DFT results

1. SnGe<sub>3</sub> (P-4m2), (100) biaxial strain, ε = +2%: PET-OMAD-S (machine-learned potential) (remark: without LO-TO splitting) top optical phonon 250 cm⁻¹
2. h-BN (P63/mmc): GFN1-xTB (tight binding) (remark: without LO-TO splitting) top optical phonon 1255 cm⁻¹ [experiment: highest zone-centre phonon = 1367 cm⁻¹ (hexagonal, AA' stacking, infrared spectroscopy)]
3. SnGeO<sub>4</sub> (Cmmm): PET-OMat-S+D3(BJ) (machine-learned potential) (remark: without LO-TO splitting) top optical phonon 759 cm⁻¹
4. H-LaBO<sub>3</sub> (P2<sub>1</sub>/m): MACE-MPA-0 (machine-learned potential) (remark: without LO-TO splitting) top optical phonon 1230 cm⁻¹
5. Ge<sub>7</sub>C (Cm): PET-OMat-S (machine-learned potential) (remark: without LO-TO splitting) top optical phonon 594 cm⁻¹
6. TiW (Cmmm), [010]–[100] shear strain: +2.4%: PET-MAD-S 1.6 (machine-learned potential) (remark: without LO-TO splitting) top optical phonon 226 cm⁻¹
7. Ba2BiTaO6 (Pmm2): PBE (remark: without LO-TO splitting) top optical phonon 755 cm⁻¹
8. InGaN<sub>2</sub> (P3m1), (0001) biaxial strain, ε = +1%: GFN1-xTB (tight binding) (remark: without LO-TO splitting) top optical phonon 461 cm⁻¹
9. In<sub>7</sub>As<sub>3</sub>PSb<sub>3</sub> (P1): PET-OMat-S+D3(BJ) (machine-learned potential) (remark: without LO-TO splitting) top optical phonon 298 cm⁻¹
10. cinnabar HgTe, under 0.5 GPa: r²SCAN (remark: without LO-TO splitting) top optical phonon 173 cm⁻¹ [experiment: HgTe (zinc blende, F-43m): highest zone-centre phonon = 116 cm⁻¹ (film, 1.5 K, resonant Raman scattering)]
11. Pd<sub>4</sub>In<sub>5</sub>Ga<sub>3</sub> (P-43m): MACE-MPA-0 (machine-learned potential) (remark: without LO-TO splitting) top optical phonon 175 cm⁻¹
12. InAgO (F-43m), constrained to the NaAgO lattice: SevenNet-0 (machine-learned potential) (remark: without LO-TO splitting) top optical phonon 193 cm⁻¹
13. GdGa<sub>3</sub>O<sub>6</sub> (R3): SevenNet-l3i5 (machine-learned potential) (remark: without LO-TO splitting) top optical phonon 630 cm⁻¹
14. zinc-blende SiGe, (110) plane strained biaxially by +3.6%, remaining dimensions unchanged: PBEsol (remark: without LO-TO splitting) top optical phonon 386 cm⁻¹ [experiment: Si0.5Ge0.5 (diamond-type random alloy, Fd-3m): highest zone-centre phonon = 490 cm⁻¹ (film, 300 K, Raman scattering)]
15. Ga<sub>6</sub>AlSb<sub>7</sub> (Cm): PET-OMat-S (machine-learned potential) (remark: without LO-TO splitting) top optical phonon 309 cm⁻¹
16. AlN: PBE+D3(BJ) (remark: without LO-TO splitting) top optical phonon 725 cm⁻¹ [experiment: AlN (F-43m): highest zone-centre phonon = 646 cm⁻¹ (film, infrared spectroscopic ellipsometry)]
17. AlNbO<sub>4</sub> (Cmmm), (010) biaxial strain, ε = +1.6%: PBE (remark: without LO-TO splitting) top optical phonon 769 cm⁻¹
18. AgCl4In (No. 12), -1.5% equibiaxial strain in (100): PBE+D3(BJ) (remark: without LO-TO splitting) top optical phonon 284 cm⁻¹
19. YSc<sub>2</sub>N<sub>3</sub> (Immm), [100] axis strained uniaxially by +0.5%: SevenNet-l3i5 (machine-learned potential) (remark: without LO-TO splitting) top optical phonon 551 cm⁻¹
20. cadmoselite (CdSe), (0001) biaxial strain, ε = +1.2%: bond-order (force field) (remark: without LO-TO splitting) top optical phonon 224 cm⁻¹
21. In<sub>2</sub>PAs (P-4m2), +4.5% [001] uniaxial strain, lateral dimensions fixed: GFN1-xTB (tight binding) (remark: without LO-TO splitting) top optical phonon 303 cm⁻¹
22. YSc<sub>7</sub>N<sub>8</sub> (P2/m): PET-OMat-S (machine-learned potential) (remark: without LO-TO splitting) top optical phonon 636 cm⁻¹
23. Ni<sub>2</sub>NCl (P-4m2): PET-OMat-S (machine-learned potential) (remark: without LO-TO splitting) top optical phonon 650 cm⁻¹
24. Mn2PdZn (P4/mmm): PET-OMat-S (machine-learned potential) (remark: not the ground state; without LO-TO splitting) top optical phonon 226 cm⁻¹